Calculated properties

| Compound | Symmetry | Case | Theory | Remark | Result | measured |
|---|---|---|---|---|---|---|
| SiSSe | C2/m | - | HSE06+D3 | - | calculated band gap 3.41 eV | - |
| ordered Ba₀.₅Sr₀.₅O₂ | Cmmm | - | DD-RSH-CAM | - | calculated band gap 6.31 eV | - |
| Fe4 Si3 Zr1 | P4/mmm | - | r²SCAN | - | volume 11.5 Å³/atom | - |
| ordered Cd₀.₅Hg₀.₅Te | P4̄m2 | 1/1 SL | GW (G₀W₀@r2SCAN) | - | calculated band gap 0.53 eV | - |
| Cu1 Ga2 La1 Zn1 | I4̄m2 | - | PET-OMat-S (machine-learned potential) | - | shear modulus (Hill average) 39.77 GPa; Young's modulus (Hill average) 101.5 GPa; elastic constant C11 139.6 GPa; elastic constant C12 34.53 GPa; elastic constant C13 56.56 GPa; elastic constant C33 105.0 GPa | - |
| Ir1 Mg1 Zn2 | P4/mmm | - | GGA-PBEsol | - | density of states within about 0.2 eV of the Fermi level 0.409 states/eV per atom; mean Fermi velocity 6.629 10⁵ m/s; shear modulus (Hill average) 55.86 GPa; Young's modulus (Hill average) 147.2 GPa; elastic constant C11 177.6 GPa; elastic constant C12 111.6 GPa | - |
| cubic yttrium oxyfluoride | F4̄3m | - | optB88-vdW | without LO-TO splitting | highest zone-center phonon frequency 422 cm-1 | - |
| MgGa2Se4 | I-4 | - | PET-MAD-S 1.6 (machine-learned potential) | - | volume 25.6 Å³/atom | - |
| ordered MoS₀.₅Se₀.₅Te | R3m | +2.4% biaxial strain in (0001), no Poisson relaxation | revPBE0 | - | calculated band gap 1.29 eV | - |
| Ag1 Ir2 Sn2 | P3̄m1 | - | r²SCAN | - | density 12.76 g/cm³; mean distance to the nearest neighbour 2.688 Å; lattice constant a 4.473 Å; lattice constant c 5.479 Å; mean distance from the Ag site to its 6 nearest neighbours 2.775 Å | - |
| TiAl (titanium aluminide) | Pmma | - | PBEsol+DMFT | - | largest lasting moment of a d shell in the paramagnet 0.291 μB; largest instantaneous moment of a d shell 1.680 μB; mass enhancement of the quasiparticles 1.281 | - |
| Cu3 Ti1 | Pmmn | -3% [010] uniaxial strain | r2SCAN+D3(BJ)-ATM | - | volume 12.3 Å³/atom | - |
| Cu2 Mg3 Rh1 | P4/mmm | - | r²SCAN | - | density of states within about 0.2 eV of the Fermi level 0.314 states/eV per atom; Drude plasma energy (mean over directions) 6.471 eV; Drude plasma energy (in the basal plane) 6.251 eV; Drude plasma energy (along c) 6.888 eV; resistivity times mean free path, ρλ (mean over directions) 10.81 10⁻¹⁶ Ω m²; resistivity times mean free path, ρλ (in the basal plane) 11.32 10⁻¹⁶ Ω m² | - |
| Mg3CdTe4 | P-43m | - | LDA | - | static dielectric constant 8.5 | - |
| ordered ZrS₀.₅SeTe₀.₅ | Cm | -0.5% [010] uniaxial strain | r2SCAN+D3(BJ) | - | volume 26.6 Å³/atom | - |
| Mg3 O4 V1 | P2/c | -3.6% biaxial strain in (100), no Poisson relaxation | r2SCAN+rVV10 | - | largest spin moment on one atom 2.180 μB; energy relative to the unstrained cell 35.15 meV/atom; mean in-plane stress, positive in tension -18.02 GPa | - |
| Pb4S3Se3Te2 | P3m1 | - | rVV10 | - | formation energy -0.10 eV/atom | - |
| Mo2 Pt1 W1 | Ama2 | - | optB88-vdW | doubtful: it includes the strain energy of another functional's geometry | formation energy -0.07 eV/atom | - |
| YScCuAg | P4mm | - | GGA-PBEsol | - | elastic Debye temperature 298.6 K | - |
| Bi1 Ca2 Rb2 Sb1 | P4mm | -3% [100] uniaxial strain | r²SCAN | - | energy relative to the unstrained cell 3.985 meV/atom; uniaxial stress, positive in tension -1.009 GPa | - |
| C2 Hf2 Zr1 | Immm | - | r2SCAN+D3(BJ) | - | density of states within about 0.2 eV of the Fermi level 0.418 states/eV per atom | - |
| ordered Hf₀.₅Zr₀.₂₅Ti₀.₂₅Se₂ | C2/m | - | r2SCAN+rVV10 | - | volume 24.6 Å³/atom | - |
| In2 La3 Zn1 | P4/mmm | - | SCAN+rVV10 | - | volume 28.9 Å³/atom | - |
| Ir4 Sr1 Y1 | F4̄3m | - | PET-MAD-S 1.6 (machine-learned potential) | - | bulk modulus 168 GPa | - |
| In5 Pt1 Zr1 | P4/mmm | - | GGA-PBEsol | - | density of states within about 0.2 eV of the Fermi level 0.448 states/eV per atom; shear modulus (Hill average) 25.65 GPa; Young's modulus (Hill average) 70.42 GPa; elastic constant C11 132.8 GPa; elastic constant C12 62.56 GPa; elastic constant C13 78.45 GPa | - |
| TaAg3Zn2 | P4/mmm | - | vdW-DF-C09 | - | calculated band gap 0.00 eV | - |
| Au1 Sn1 Zr6 | Pm3̄ | - | LDA | - | volume 20.3 Å³/atom | - |
| B3 C1 Co8 | P422 | - | r²SCAN | - | density of states within about 0.4 eV of the Fermi level 0.638 states/eV per atom; spin polarisation near the Fermi level -60.41 %; largest spin moment on one atom 1.416 μB | - |
| Ga2 Se2 Te1 | I4₁md | (110) biaxial strain, ε = -1.5% | HSE | - | lattice constant a 7.345 Å; lattice constant c 10.74 Å; density 4.874 g/cm³; mean distance to the nearest neighbour 2.450 Å; shortest distance from Se to its first shell of neighbours 2.420 Å; longest distance from Se to its first shell of neighbours 2.476 Å | unstrained Ga2 Se2 Te1 (I41md): a = 7.261, c = 10.72 Å (diffraction) |
| ordered In₀.₈Al₀.₂Sb | I4̄m2 | - | PET-OMAD-S (machine-learned potential) | without LO-TO splitting | highest zone-center phonon frequency 303 cm-1 | - |
| YScAlN3 | P3m1 | - | vdW-DF-cx | doubtful: the gap is so narrow that the bands may be inverted | mean electron effective mass 0.27 m_e | - |
| V3Zn | Cmmm | - | SevenNet-l3i5 (machine-learned potential) | - | bulk modulus 121 GPa | - |